Simulation summary

Formula, Symmetry, Case, Method, Remark, Result, lab value
tetragonal Co2NiRu, P4/mmm, at p = 6 GPa, rSCAN, -, net magnetization 1.54 Bohr magnetons per atom, -
tetragonal Bi2GaAu, P4/mmm, -, GGA-PBEsol, -, mean atomic volume 23.7 Å³/atom, -
tetragonal RuZrSr2O6, I4/m, -, MACE-MPA-0 (machine-learned potential), without LO-TO splitting, ω_max(Γ) 720 cm⁻¹, -
AsNbO4, Cmmm, -, HSE06 hybrid DFT, -, calculated bandgap 0.83 eV, -
monoclinic Sn4Ni3, C2/m, "biaxial ε∥ = +1%, (001) plane", GGA-PBE, -, mean atomic volume 18.6 Å³/atom, unstrained Sn4Ni3 (C2/m): volume = 17.86 Å³/atom (diffraction)
GaAlNP, P3m1, -, DFT-LDA, -, mean atomic volume 14.8 Å³/atom, -
trigonal Cd2BaP2, P-3m1, -, GW (G₀W₀@PBE), -, calculated bandgap 1.14 eV, "band gap = 1.46 eV (powder, photoluminescence)"
monoclinic Al5GaInAs7, Cm, -1% uniaxial strain parallel to [010], vdW-DF-C09, -, calculated bandgap 1.11 eV, -